Computed values

tetragonal Mn4NO (I41md) by optB86b-vdW (remark: not the ground state) -> magnetic moment 1.36 μB/atom
UPSe (P4/nmm), +1.6% uniaxial strain along [001] by HSE -> magnetic moment 0.72 μB/atom [observed: unstrained UPSe (I4/mmm): saturation moment per atom 0.3433 μB (5 K, spontaneous moment from easy-axis magnetisation)]
orthorhombic titanium tantalum cobalt silicide (Ti3TaCo4Si4) (Pmm2), using the Ti3TaCo4Al4 cell parameters by r²SCAN -> magnetic moment 0.46 μB/atom
tetragonal calcium nickel oxide (CaNiO2) (P4/mmm) by LDA -> magnetic moment 0.10 μB/atom